Simulation summary

Compound	Space group	Case	lab value	Method	Remark	Result
monoclinic In2Al5P2Sb5	Cm, no. 8	on the lattice of In2Ga5P2Sb5	-	PBE+D4	-	computed E_gap 0.4 eV
rhombohedral CdCl2	R-3m, no. 166	+2% biaxial strain in the (0001) plane	-	PBE+D3	-	ΔE vs. the undeformed cell 4.172 meV/atom; average of the two in-plane principal stresses (tension taken as positive) 1.293 GPa
GeSi9	I-4m2	-	-	PET-OMAD-S (machine-learned potential)	-	incompressibility 86 GPa
Sr2SnPbO6	P4/mmm	-	-	DFT-PBE	doubtful	average DOS within approximately ±0.2 eV of the Fermi level 0.043 states/eV per atom
monoclinic MnPtS2	C2/m, no. 12	-	-	DFT (LDA)	doubtful: it includes the strain energy of another functional's geometry	formation energy per atom -0.4 eV per atom
trigonal Ge5Si2C	P3m1, no. 156	+3% uniaxial strain along [11-20], other dimensions held	-	MACE-MPA-0 (machine-learned potential)	-	ΔE vs. the undeformed cell 6.813 meV/atom; uniaxial stress σ (positive in tension) 3.627 GPa
Rb6OBr4	R-3c	-	-	DFT-PBEsol	-	formation energy per atom -1.6 eV per atom
Cs2ZrF4Br2	P4/mmm	-	-	DFT-PBEsol	without LO-TO splitting	maximum zone-center phonon frequency (no LO-TO splitting) 578 cm-1
Ni2Cu3	I4/mmm	+2% uniaxial strain along [110]	-	DFT (r2SCAN)	-	computed E_gap 0.0 eV
trigonal CaZn2P2	P-3m1, no. 164	+0.75% biaxial strain in the (11-20) plane	unstrained CaZn2P2 (P-3m1): volume 19.31 Å³/atom (diffraction)	DFT-PBEsol	-	mean atomic volume 19 Å³/atom
rhombohedral Mg2TiSiO6	R3, no. 146	-	-	DFT (r2SCAN)	-	harmonic mean of the directional hole effective masses 1.652 m₀
tetragonal Ba3AlNbO7	I4mm, no. 107	-	-	DFT-PBEsol	-	mass density 6.174 g/cc; mean nearest-neighbour distance 2.131 angstrom; a-axis length 3.980 angstrom; c 21.87 angstrom; average Ba-site bond length (first coordination sphere) 2.768 angstrom
CrTaNb4N6	P3m1	on the lattice of TiTaNb4N6	-	DFT (LDA)	-	total magnetic moment per atom 0.0 Bohr magnetons per atom
orthorhombic HfSnO4	Pmma, no. 51	-	-	DFT-PBEsol	-	static dielectric constant ε0 7
triclinic MgLa2CrO6	P-1, no. 2	-	-	DFT (r2SCAN)	-	total magnetic moment per atom 0.2 Bohr magnetons per atom
MoSnS2Te2	-	sheet, on the lattice of MoReS2Te2	-	PBE+rVV10L	-	computed E_gap 0.0 eV
ZrN	P63/mmc	-1.5% biaxial strain in the (0001) plane	-	PET-OMat-S (machine-learned potential)	-	ΔE vs. the undeformed cell 9.176 meV/atom; average of the two in-plane principal stresses (tension taken as positive) -8.230 GPa
HgZnSe2	P3m1	-	-	B3PW91	-	computed E_gap 0.9 eV
rhombohedral HfSiC2	R3m, no. 160	-	-	DFT-PBE	-	lowest zone-center optical phonon frequency (negative if imaginary) 131.0 cm-1
GaSe	-	sheet, +0.75% biaxial strain in its plane	-	PBE0@PBE	-	computed E_gap 3.3 eV
MnP-type PtSi	-	-1.5% biaxial strain in the (010) plane	-	DFT (r2SCAN)	-	average DOS within approximately ±0.2 eV of the Fermi level 0.212 states/eV per atom; ΔE vs. the undeformed cell 5.261 meV/atom; average of the two in-plane principal stresses (tension taken as positive) -4.021 GPa
tetragonal BaSrTi2O6	P4mm, no. 99	+2% biaxial strain in the (110) plane	-	DFT-PBEsol	-	a-axis length 3.948 angstrom; c 8.103 angstrom; mass density 5.482 g/cc; mean nearest-neighbour distance 2.069 angstrom; distance from oxygen to the closest atom in its first coordination shell 1.813 angstrom; longest O–X distance (X = first-shell neighbor) 2.130 angstrom
ThGeO4	I41/a	+1.5% biaxial strain in the (001) plane	unstrained ThGeO4 (I41/amd): refractive index 1.954 (at 589 nm, along c, polarizing microscope)	r2SCAN+D3(BJ)	-	lowest zone-center optical phonon frequency (negative if imaginary) 113.4 cm-1; ε∞ (isotropic average) 4.128; long-wavelength index of refraction (isotropic average) 2.032; birefringence (ne − no) -0.009
tetragonal Rb2CsScF6	I4/m, no. 87	-1.2% biaxial strain in the (110) plane	-	hybrid DFT (HSE06)	-	computed E_gap 8.1 eV
Al	-	-	-	DFT-PBEsol	-	average DOS within approximately ±0.2 eV of the Fermi level 0.412 states/eV per atom
ZnSe	-	+2% uniaxial strain along [111]	unstrained ZnSe (F-43m): volume 22.55 Å³/atom (diffraction)	DFT-PBEsol	-	mean atomic volume 23 Å³/atom
AlN	-	+0.8% biaxial strain in the (10-10) plane	unstrained AlN (2H, P63mc): band gap 6.2 eV (direct)	GW (G0W0 from PBE)	-	computed min. direct gap 6.023 eV
orthorhombic TiSiO4	Cmmm, no. 65	-	-	vdW-DF-cx	-	mean atomic volume 9 Å³/atom
HfZrSi2O8	Pmm2	-	-	PBE+D3(BJ)	-	mean atomic volume 11 Å³/atom
monoclinic CdZnW2O8	P2, no. 3	-	-	CHGNet 0.3.0 (machine-learned potential)	-	incompressibility 110 GPa
rhombohedral Y2CdP2Br2	R3m, no. 160	+1.5% biaxial strain in the (0001) plane	-	PET-MAD-S 1.6 (machine-learned potential)	-	mean atomic volume 30 Å³/atom
trigonal GaAlN2	P3m1, no. 156	P3m1 order with 12% unlike pairs	-	DFT-PBE	-	mean atomic volume 11 Å³/atom